First-principles data

C15 ZrZn2 [Fd-3m]; r²SCAN0; volume per atom: 16.7 Å3/atom; vs experiment: volume 16.86 Å³/atom (diffraction)
c-zirconium oxide; r²SCAN+rVV10; volume per atom: 10.9 Å3/atom; vs experiment: volume 10.99 Å³/atom (diffraction)